compound; symmetry; case; functional; remark; result; experimental value
cubic Ti6PtGe; F4_132; -; r2SCAN; -; "density 7.23 g/cm³; cohesive energy 5.30 eV/atom; states at Fermi level 0.934 per eV per atom"; -
orthorhombic Mn2Se3; Immm; -; r2SCAN; -; "largest atomic moment 3.96 μB; magnetisation 0.87 T; size of the spin polarisation at Fermi level 100 %; lead of parallel spins over the best other order 38 meV per magnetic atom"; -
tetragonal BaMnSb2; I4/mmm; -; PBE; -; magnetic moment 0.00 μB/atom; -
monoclinic LaBiSb4; P2_1/m; -; r2SCAN; -; bulk modulus 40 GPa; -
tetragonal TmNi4B4; P4_2/n; -; PBE; 4f levels left out; calculated band gap 0.00 eV; -
monoclinic CsCuF3; C2/c; -; HSE06; -; volume 19.4 Å³/atom; -
stannite-type Cu2CdSiTe4; -; -; r2SCAN+rVV10; -; magnetic moment 0.00 μB/atom; -
monoclinic Fe(OH)2F; Cc; -; PBE, unrelaxed; -; "mean altermagnetic splitting in PBE 0.030 eV; largest altermagnetic splitting in PBE 0.13 eV; largest site moment in PBE 3.67 μB"; -
tetragonal SrLaVO4; I4mm; -; r2SCAN+U; -; magnetic moment 0.00 μB/atom; -
tetragonal Cs2MnF5; P4/mmm; -; r2SCAN+U+rVV10; -; "density 4.11 g/cm³; energy above competing phases -21 meV/atom"; -
triclinic Cu3S2; P-1; -; r2SCAN; -; "density 5.61 g/cm³; energy above competing phases 74 meV/atom; cohesive energy 3.71 eV/atom; states at Fermi level 0.52 per eV per atom"; -
monoclinic Ti3Pt2Be; P2_1/m; -; r2SCAN+rVV10; -; formation energy -0.73 eV/atom; -
rhombohedral Ca2Pb6Sn11O30; R-3; -; r2SCAN+rVV10; -; "shear modulus 25 GPa; Young's modulus 66 GPa"; -
RbFe2Te3; Cmcm; -; PBE; -; volume 32.4 Å³/atom; -
rhombohedral beryllium silicon nitride (BeSiN2); R3m; -; r2SCAN; -; "density 3.22 g/cm³; cohesive energy 5.74 eV/atom"; BeSiN2 (wurtzite, P63mc): density = 3.12 g/cm³ (pycnometric)
hexagonal RbBrCl2; P6_222; -; r2SCAN; -; "density 2.81 g/cm³; energy above competing phases 124 meV/atom; cohesive energy 2.26 eV/atom"; -
YIr2P2; P3121; -; r2SCAN; -; magnetic moment 0.00 μB/atom; -
tetragonal RaAl2O4; I-4; -; HSE06; -; formation energy -3.08 eV/atom; -
BaTa2O6; Fm-3m; -; PET-MAD, Reuss's bound at 300 K (on a structure that the potential relaxed and DFT didn't); -; Reuss bulk modulus at 300 K by a learned potential 192 GPa; -
hexagonal YScPt2; P6_3/mmc; -; r2SCAN; -; volume 20.3 Å³/atom; -
AlTaO4; P2/c; -; PBE; -; calculated least direct gap 3.95 eV; -
tetragonal RaBaFeWO6; I-4m2; -; r2SCAN; -; formation energy -2.61 eV/atom; -
Na3YO3; Pm-3m; -; HSE06; -; calculated least direct gap 3.19 eV; -
hexagonal BaAuSb; P6_3/mmc; -; PBE; -; formation energy -0.94 eV/atom; -
triclinic Cs3Fe4O7(OH)·H2O; P1; -; PBE; -; "largest atomic moment 3.19 μB; magnetisation 0.00 T; lead of parallel spins over the best other order -677 meV per magnetic atom"; -
hexagonal VWC2; P6_3/mmc; compare: mixture; LDA against the same mixture; -; energy in LDA above the mixture of its competing phases 30 meV per atom; -
orthorhombic CaB2C6; Fmm2; -; HSE06; -; calculated band gap 1.02 eV; -
Sr2MgOsO6; I4/m; -; r2SCAN; -; "energy to give off O2 4.58 eV per molecule; mass that the first step gives off as O2 9.9 %"; -
monoclinic LuMoO4(OH); P2_1/c; -; r2SCAN; -; "density 6.16 g/cm³; energy above competing phases -42 meV/atom; cohesive energy 5.88 eV/atom"; -
orthorhombic manganese monoxide (MnO); Cmc2_1; -; r2SCAN+U; -; calculated band gap 0.95 eV; MnO (Fm-3m): band gap = 3.6 eV
monoclinic MgFe(SO4)2; C2/m; -; r2SCAN+U; -; magnetic moment 0.33 μB/atom; -
Rb3K5Be8O12; P1; -; r2SCAN+rVV10; -; "shear modulus 18 GPa; Young's modulus 48 GPa"; -